Computed values

CuMnO2 (P-1), +2% uniaxial strain along [100]
functional: MS0
calculated energy gap: 1.14 eV

orthorhombic Cu₂GaAlSe₄ (Aem2), lattice parameters set to Cu₂InAlSe₄ values
functional: r2SCAN
calculated energy gap: 0.00 eV
experiment: unstrained CuAl0.5Ga0.5Se2 (alloy): band gap = 2.21 eV (single crystal, 10 K, from A exciton series, wavelength-modulated reflectivity)

CrGe2F6 (P-1)
functional: evGW0@r2SCAN
calculated energy gap: 4.41 eV

WZ InP, shear strain of +2.25% between the [0001] and [11̄00] directions
functional: HSE06
calculated energy gap: 1.44 eV
experiment: InP (P63mc): band gap = 1.42 eV (nanostructure, 300 K, photoluminescence)

hexagonal YCu₃B₂ (P6/mmm)
functional: HSE06
calculated energy gap: 0.00 eV

tetragonal MnNi₂In₃ (P4/mmm), under 4.5 GPa
functional: PBEsol
calculated energy gap: 0.00 eV

CSe2 (Pa-3)
functional: LDA
calculated energy gap: 2.30 eV

C6FI2N3O6 (C2), at 1 GPa
functional: HISS
calculated energy gap: 3.26 eV

NbSnS2Se2 (C2/m), +4.5% shear strain between [010] and [001]
functional: HSE06+D3(BJ)
calculated energy gap: 0.00 eV

rhombohedral Sr₂AsCl (R3̄m)
functional: LDA
calculated energy gap: 1.13 eV

orthorhombic ordered Cs₀.₅Rb₀.₅O (Aem2), 50% unlike-species pairs, C2 ordering
functional: TASK
calculated energy gap: 3.99 eV

tetragonal BaAg₂Ge₂ (I4/mmm)
functional: HSE06
calculated energy gap: 0.00 eV

NaBCl4 (Cmcm)
functional: PBEsol
calculated energy gap: 5.46 eV

triclinic C₁₆H₁₆N₂Te₄ (P1̄)
functional: rVV10
calculated energy gap: 0.49 eV

tetragonal ordered Pd₄Te₀.₅S₀.₅ (P4̄)
functional: r2SCAN
calculated energy gap: 0.00 eV

cubic ScPtCuSn (F4̄3m)
functional: LAK
calculated energy gap: 0.00 eV

K4Ca4AsP3 (P-1)
functional: PBE0
calculated energy gap: 2.91 eV

rhombohedral CdGeO₃ (R3c), lattice parameters set to ZnGeO₃ values
functional: HSE06
calculated energy gap: 3.87 eV

monoclinic C₄Se₆ (P2₁/c), under 1 GPa
functional: rVV10
calculated energy gap: 1.00 eV

TaMn2Ga (Fm-3m)
functional: AM05
calculated energy gap: 0.00 eV

hexagonal Ti₇P₃ (P6₃mc)
functional: r2SCAN+SOC
calculated energy gap: 0.00 eV

tetragonal Ba₂Ag₄CuGe₃ (P4̄m2), +1.5% (001) biaxial strain, out-of-plane dimension fixed
functional: optB86b-vdW
calculated energy gap: 0.00 eV

orthorhombic Pd₃Cu₃Au₂ (Cmmm), +2% (001) biaxial strain, out-of-plane dimension fixed
functional: LAK
calculated energy gap: 0.00 eV

cinnabar HgTe, uniaxially strained by -2.4% along [0001]
functional: LDA
calculated energy gap: 0.65 eV
experiment: unstrained HgTe (phase not stated): band gap = 0.0 eV (zero-gap material)

cubic Ti₃Al (Pm3̄n)
functional: HSE06
calculated energy gap: 0.00 eV
experiment: Ti3Al (P63/mmc): band gap = 0 eV (metallic, no gap)

trigonal Cd₅SnS₅Te (P3m1), lattice parameters set to Pb₅SnS₅Te values
functional: HSE12s
calculated energy gap: 1.30 eV

triclinic C₈H₆Cl₄ (P1̄)
functional: PBE0
calculated energy gap: 5.04 eV

cubic WAs₂ (Pa3̄)
functional: PBEsol
calculated energy gap: 0.00 eV

β-Mg₂V₂O₇, uniaxially strained by -0.5% along [010]
functional: HISS
calculated energy gap: 5.36 eV

InAl4N2P3 (R3m)
functional: HSE06
calculated energy gap: 0.64 eV

chalcopyrite AgAlTe₂, (100) biaxial strain, ε = +1.5%
functional: PBEsol
calculated energy gap: 1.06 eV
experiment: unstrained AgAlTe2 (I-42d): band gap = 2.3 eV

monoclinic TiSi₂O₆ (C2), shear strain of +5.4% between the [001] and [010] directions
functional: GW (G₀W₀@PBEsol)
calculated energy gap: 7.30 eV